Formula  Space group  Method  Result  lab value
Cr2VGeB4  Pmmm  DFT-r2SCAN  magnetic moment per atom 0.00 Bohr magnetons per atom  -
SnIrTiLi  F-43m  DFT-HSE06  calculated bandgap energy 1.74 eV  -
VO  P6_3/mmc  DFT-r2SCAN  density ρ 5.81 g/cm^3; atomisation energy per atom 5.69 eV atom⁻¹  VO (Fm-3m): cohesive energy = 1195 kJ/mol (heats of formation); VO (cubic, defect NaCl type, Fm-3m): density = 5.76 g/cm³
FeKTeO6  P312  r2SCAN+rVV10  mean atomic volume 14.3 Å³/atom  -
SnK2As2S6  P-3  r2SCAN+rVV10  density ρ 3.23 g/cm^3; signed distance to the hull of all other phases (positive above) -30 meV atom⁻¹; atomisation energy per atom 3.46 eV atom⁻¹  SnK2As2S6 (phase not stated): density = 3.18 g/cm³ (calculated from X-ray cell)
Ba2AgO3  Immm  DFT-r2SCAN  mean atomic volume 18.2 Å³/atom  -
SnGaPd2  Pmn2_1  DFT-r2SCAN  mean atomic volume 17.6 Å³/atom  -
FeLi3O4  Cmmm  DFT-r2SCAN  mean atomic volume 8.0 Å³/atom  -
VMnS2  R-3m  DFT-r2SCAN  formation enthalpy -1.15 eV atom⁻¹  -
Cs2MnTiBr6  P4/mmm  r2SCAN+U+rVV10  mean atomic volume 31.3 Å³/atom  -
KLiPt  P63/mmc  DFT-HSE06  calculated smallest direct band-gap energy Eg,dir 1.08 eV  -
Fe2TeF4  I4/mmm  r2SCAN+U  density ρ 3.12 g/cm^3; signed distance to the hull of all other phases (positive above) 363 meV atom⁻¹  -
C1b SnPtMn  -  DFT-r2SCAN  mean atomic volume 19.9 Å³/atom  volume = 20.48 Å³/atom (diffraction)
PtMgLiSb  F-43m  DFT-r2SCAN  density ρ 8.50 g/cm^3; signed distance to the hull of all other phases (positive above) 132 meV atom⁻¹; atomisation energy per atom 3.54 eV atom⁻¹; N(EF) 0.08 per eV per atom  -
dawsonite-type NaGa(CO3)(OH)2  -  r2SCAN+rVV10  magnetic moment per atom 0.00 Bohr magnetons per atom  -
Al2FeMn5  Amm2  r2SCAN+rVV10  maximum atomic magnetic moment μ_max 3.57 μ_B; volume magnetization μ0M 0.48 T; absolute spin polarisation at the Fermi level 14 %; lowest energy among non-FM spin configurations, referenced to FM -12 meV per magnetic atom  -
ZnNaN  F-43m  DFT-PBEsol  mean atomic volume 12.2 Å³/atom  -
SnCl2  P6_3/m  r2SCAN+rVV10  calculated bandgap energy 3.09 eV  SnCl2 (Pnma): band gap = 3.9 eV
KFeSe2  C2/c  DFT-r2SCAN  magnetic moment per atom 0.00 Bohr magnetons per atom  -
Lu4O5S  P-3m1  DFT-r2SCAN  formation enthalpy -3.61 eV atom⁻¹  -
Pb2BaI6  P-62m  vdW-DF-cx  mean atomic volume 37.1 Å³/atom  -
ordered Cs0.25Li0.75Cl  I-4m2  DFT-r2SCAN  magnetic moment per atom 0.00 Bohr magnetons per atom  -
Sc5TlS8  C2/m  DFT-HSE06  calculated bandgap energy 2.41 eV  -
CrF2  P2_1/c  r2SCAN+U+rVV10  calculated bandgap energy 1.88 eV  -